Within DFT (PBE), zinc-blende GaSb (F-43m) (on the lattice of AlSb) is found to have a mean nearest-neighbor separation of 2.693 Å and a mean bond length between the Ga site and its 4 nearest neighbours of 2.693 Å.
CaCu5-type LaCo$_5$ (-1% biaxial strain parallel to (0001)) was studied in DFT (PBEsol), where its V/N equals 13.7 Å³ per atom. Measurements on unstrained LaCo5 (P6/mmm) find a volume of 14.96 Å³/atom (diffraction).
Within WC, the tantalum zirconium titanium oxide TaZrTi$_2$O$_8$ (Cmm2) is found to have a highest spin moment of any atom of 0.322 μ_B.
Zr$_2$InC MAX phase (P6$_3$/mmc) (+2% biaxial strain parallel to (0001)) was studied in r2SCAN meta-GGA (remark: doubtful: the average over energy may be far from the value at the Fermi level itself, and can even change the other way), where its electronic density of states near the Fermi level (within about 0.2 eV) equals 0.270 states/eV per atom.
ordered Hg$_{0.5}$Zn$_{0.5}$S$_{0.5}$Se$_{0.5}$ (R3m) (+3% biaxial strain parallel to (0001), zero out-of-plane strain) was studied in CHGNet 0.3.0 (machine-learned potential), where its strain energy per atom equals 10.95 meV/atom and its avg. in-plane stress (+ = tension) equals 2.253 GPa.
Within HSE06@PBE, HfCl4 (P2/c) (-1% uniaxial strain along [001]) is found to have a calculated electronic band gap of 5.38 eV.
Within optB86b-vdW, the Ba-Al compound BaAl$_4$ (I4/mmm) (6 GPa) is found to have an electronic density of states near the Fermi level (within about 0.2 eV) of 0.250 states/eV per atom.
cooperite (platinum monosulfide) (-2% biaxial strain parallel to (001)) was studied in GW (G0W0@PBE), where its calculated electronic band gap equals 0.95 eV. Measurements on unstrained PtS (tetragonal, B17, P42/mmc) find an optical gap of 0.8 eV (polycrystal).
Within DFT (PBEsol), the Sc-Hf-Fe compound ScHfFe$_4$ (F$\bar{4}$3m) is found to have a ΔE$_f$ of -0.34 eV atom⁻¹.
Within PBE+rVV10L, the tin silicide SnSi$_5$ (P3m1) is found to have a ΔE$_f$ of 0.11 eV atom⁻¹.
the niobium tungsten chromium nitride NbWCr$_2$N$_2$ (P4/nmm) (-1.5% biaxial strain parallel to (100)) was studied in DFT (PBE), where its c lattice constant equals 14.45 Å, its ρ$_{calc}$ equals 10.48 g/cm3, its mean nearest-neighbor separation equals 2.048 Å, its minimum first-shell distance around N equals 1.960 Å, its longest N–X distance (X = first-shell neighbor) equals 2.264 Å and its strain perpendicular to the (100) plane equals 1.188 %.
ordered PtS$_{0.75}$Se$_{1.25}$ (P3m1) (-0.8% biaxial strain parallel to (0001)) was studied in PBE+D3(BJ), where its electronic density of states near the Fermi level (within about 0.4 eV) equals 0.210 states/eV per atom, its strain energy per atom equals 1.576 meV/atom and its avg. in-plane stress (+ = tension) equals -1.673 GPa.
tetragonal potassium hexabromostannate (P4/mnc) (+2.4% biaxial strain parallel to (001)) was studied in PBE+D3, where its strain energy per atom equals 1.551 meV/atom and its avg. in-plane stress (+ = tension) equals 0.292 GPa.
Within WC, cubic SrZrO3 (Pm-3m) (remark: doubtful: it includes the strain energy of another functional's geometry) is found to have a structural energy difference relative to the Pnma form of 58.00 meV/atom.
ordered W$_{0.5}$Mo$_{0.5}$S$_{1.5}$Se$_{0.5}$ (Cm) was studied in DFT-LDA, where its calculated electronic band gap equals 0.88 eV.
Within B3LYP, ordered Sc$_{0.5}$In$_{0.25}$Ga$_{0.25}$N (P3m1) (lattice fixed to that of Sc$_2$InAlN$_4$) is found to have a calculated direct gap E$_g$,dir of 2.847 eV.
Within DFT (PBE), Cd$_3$B$_2$Si$_3$C$_2$ (P$\bar{6}$m2) is found to have a V/N of 14.8 Å³ per atom.
wurtzite ZnO (P63mc) (+3% shear strain between [11-20] and [0001]) was studied in Tersoff (force field), where its strain energy per atom equals 1.400 meV/atom and its shear component of the stress tensor equals 1.232 GPa.
A sheet of AlBAs2 was studied in PBE0@PBE, where its calculated electronic band gap equals 2.86 eV.
Within DFT (PBEsol), the Au-In compound Au$_4$In (P$\bar{6}$m2) is found to have a ΔE$_f$ of 0.02 eV atom⁻¹.
Within DFT (PBEsol), Mg3CdO4 (Pm-3m) (at 6 GPa) is found to have a static k value of 15.5.
hexagonal tungsten(VI) oxide (P6/mmm) (under uniaxial strain of +3% in the [1$\bar{1}$00] direction, other dimensions fixed) was studied in DFT (PBEsol) (remark: doubtful), where its harmonic average of the effective mass of holes over crystal directions equals 1.896 m₀ and its strain energy per atom equals 15.22 meV/atom.
ordered Sn$_{0.25}$Si$_{0.75}$ (P3) (lattice fixed to that of GeSi$_3$) was studied in HSE06@PBE, where its calculated electronic band gap equals 0.60 eV.
ordered Sn$_{0.5}$GeSi$_{1.5}$N$_4$ (Pm) (+2.4% biaxial strain parallel to (010)) was studied in HSE06@PBE, where its calculated direct gap E$_g$,dir equals 3.248 eV.